| Formula | Space group | Method | Result | experiment |
|---|---|---|---|---|
| MoNb2O6 | Pna2_1 | DFT-r2SCAN | E_f -2.6 eV per atom | - |
| Au5CuSe3 | P-1 | r2SCAN+rVV10 | mean atomic volume 20 Å³ per atom | - |
| AlMn8Nb4Sn3(100) surface | Pm-3m | r2SCAN+rVV10 | surface energy 1.8 J/m2 | - |
| AgCoF5 | C2/c | r2SCAN+U+rVV10 | mean atomic volume 13 Å³ per atom | volume 13.41 Å³/atom (293 K, diffraction) |
| ε-titanium monoxide | - | r2SCAN+U | E_f -2.6 eV per atom | TiO (phase not stated): formation enthalpy -518.4 kJ/mol (298 K) |
| Ga2Ge7 | P31m | DFT-r2SCAN | total magnetic moment per atom 0.0 Bohr magnetons per atom | - |
| BaGa2O6Ti | R3 | DFT-r2SCAN | total magnetic moment per atom 0.0 Bohr magnetons per atom | - |
| CuTiS2 | C2/m | r2SCAN+rVV10 | total magnetic moment per atom 0.0 Bohr magnetons per atom | - |
| CoSi2Y | Cmcm | revTPSS | E_f -0.9 eV per atom | - |
| AlBe8Fe8Si7 | I4mm | DFT-r2SCAN | mean atomic volume 10 Å³ per atom | - |
| B2La3 | P-31m | DFT-r2SCAN | mean atomic volume 26 Å³ per atom | - |
| Bi2Sc2TeY(10-12) surface | P6_3/mmc | DFT-r2SCAN | work function Φ 3.1 eV | - |
| NaZnSb | P4/nmm | r2SCAN+rVV10 | E_f -0.4 eV per atom | - |
| La2TiWS6 | P-1 | r2SCAN+rVV10 | E_f -1.8 eV per atom | - |
| GaMn4Zn5 | P4/m | DFT-r2SCAN | bulk elastic modulus 89 GPa | - |
| AgO5RuTa | Pca2_1 | DFT-r2SCAN | maximum local magnetic moment 0.98 μB; μ_0M_s 0.00 T; energy by which FM order is favored over the best competing order -84 meV per magnetic atom | - |
| SrPd2Bi | Pmmn | r2SCAN+rVV10 | total magnetic moment per atom 0.0 Bohr magnetons per atom | - |
| Ag3AsSn6 | R3m | DFT-r2SCAN | ρ 6.53 g/cc; decomposition energy (negative if stable) 189 meV atom⁻¹; cohesive energy per atom 2.93 eV per atom; density of states at the Fermi energy 0.40 per eV per atom | - |
| NiO5Si2 | Pbcm | r2SCAN+U | mean atomic volume 12 Å³ per atom | - |
| Br2Cl4OTc2 | C2/m | derived from the RPA on the spins' coupling (on r2SCAN+U's orbitals) | energy gain of the best antiparallel spin arrangement over parallel alignment in the random phase approximation 351 meV per magnetic atom | - |
| Mn3Se5Si | P222_1 | r2SCAN+rVV10 | total magnetic moment per atom 0.0 Bohr magnetons per atom | - |
| CrCs8FN9O5 | C2 | DFT-r2SCAN | bulk elastic modulus 9 GPa | - |
| Ag3Bi2Sn5 | P4/mmm | r2SCAN+rVV10 | ρ 8.71 g/cc; decomposition energy (negative if stable) 149 meV atom⁻¹; cohesive energy per atom 3.04 eV per atom; density of states at the Fermi energy 0.44 per eV per atom | - |
| N4Ta2Zn | P-3m1 | DFT-r2SCAN | mean atomic volume 13 Å³ per atom | - |